Calculated properties

triclinic SbAsP2 [P1, No. 1], 2D sheet, 2L by PBE+D3(BJ) (remark: doubtful: the gap is so narrow that the bands may be crossed or inverted) → calculated band gap 0.11 eV
orthorhombic GaInP2 [Pmn2_1, No. 31], (100) face, 4.0 Å thick layer by PBEsol+D3(BJ) → ionization potential 5.47 eV
cubic ZrOS by r²SCAN → Hill shear modulus 58.42 GPa, Hill Young's modulus E_H 154.2 GPa, elastic constant C11 216.7 GPa, elastic constant C12 105.7 GPa, elastic constant C44 60.46 GPa, Poisson's ratio (Voigt–Reuss–Hill average) 0.320
InAlO3 [R32], N substituting for O (next to 2 Al and 2 In), 16.7% N by GGA-PBEsol (remark: doubtful) → maximum atom-resolved spin moment 0.483 Bohr magnetons
cubic NiVSi [F-43m, No. 216] by GGA-PBE → near-Fermi-level density of states (DOS, window half-width ≈ 0.2 eV) 1.327 states/eV per atom, mean magnitude of the group velocity on the Fermi surface 1.348 10⁵ m/s, spin polarization near the Fermi level 83.11 %, Hill shear modulus 72.50 GPa, Hill Young's modulus E_H 190.1 GPa, elastic constant C11 242.3 GPa
tetragonal CaHBr [P4/nmm, No. 129], 2D sheet, 2L by r2SCAN+D3(BJ) → E_vac − E_CBM 2.48 eV
rhombohedral ZnCdTe2 [R3m, No. 160], Al on the Cd site (Al_{Cd}), dopant: Al, 25% by PBE+D3(BJ) → calculated largest spacing between adjacent energy levels near the Fermi level 0.675 eV, calculated energy separation between the highest filled and lowest empty states 0.000 eV
PtSSe, 2D sheet by GGA-PBEsol (remark: doubtful) → ionization potential 6.31 eV
rutile VO2 [P4_2/mnm, No. 136], (100) face, 11.3 Å thick layer by GGA-PBEsol → near-Fermi-level density of states (DOS, window half-width ≈ 0.2 eV) 0.479 states/eV per atom, spin polarization near the Fermi level 78.96 %, maximum atom-resolved spin moment 1.265 Bohr magnetons
BN, 2D sheet by r²SCAN → E_vac − E_CBM 0.80 eV
tellurobismuthite (Bi2Te3) by rev-vdW-DF2 → volume per atom 34.8 Å^3/atom [experiment: volume = 33.87 Å³/atom (diffraction)]
α-MoSi2, (001) face, 11.7 Å thick layer by LDA → E_vac − E_F 4.67 eV [experiment: MoSi2 (I4/mmm): work function = 4.73 eV]
orthorhombic SnSiO4 [Cmmm, No. 65], (010) face, 9.8 Å thick layer by RPBE → E_vac − E_CBM 5.54 eV
tetragonal GaPSe4 [I-4, No. 82] by HSE06@PBE → calculated minimum vertical band gap 2.777 eV
tetragonal GeCSi6O16 [P-4, No. 81] by revPBE → m_e* 3.14 m₀
AlInSeTe, 2D sheet by AM05 (remark: doubtful) → ionization potential 4.74 eV
AlBN2 [R3m], (11-20) surface, 7.1 Å film by PET-OMAD-S (machine-learned potential) → γ_surf 1.35 J/m2
monoclinic GeSi2O6 [C2, No. 5], neutral vacant Ge site (Va_{Ge}), periodic cell with 36 atoms by GGA-PBE → total spin magnetic moment of the cell 4 Bohr magnetons, maximum atom-resolved spin moment 0.536 Bohr magnetons
monoclinic ZrHfN2Cl2 [C2/m, No. 12], 2D sheet, number of layers: 1 by rev-vdW-DF2 → E_vac − E_CBM 4.78 eV
InGa2Sb3Te9, sheet by RPBE (remark: doubtful: it includes the strain energy of another functional's geometry) → mixing energy relative to isostructural InSbTe3 and GaSbTe3 sheets 0.056 meV/atom
trigonal TaHf3Se7Te [P3m1, No. 156], neutral Ta interstitial (Ta_{i}), periodic cell with 36 atoms by r²SCAN → near-Fermi-level density of states (DOS, window half-width ≈ 0.4 eV) 0.392 states/eV per atom
orthorhombic ScCsBr2Cl [Cmmm, No. 65], neutral vacant Sc site (Va_{Sc}), (110)-oriented, in-plane biaxial strain of +2.25%, supercell size 30 atoms by GGA-PBEsol → average displacement of first-nearest-neighbor atoms away from the defect site 0.128 Å, largest displacement of a host atom 0.204 Å
trigonal Al2NP [P3m1, No. 156], (11-20) face, 5.2 Å thick layer by GGA-PBE → ionization potential 5.38 eV
rhombohedral GeSb2SeTe3 [R3m, No. 160], 2D sheet, number of layers: 1 by r²SCAN → ionization potential 5.19 eV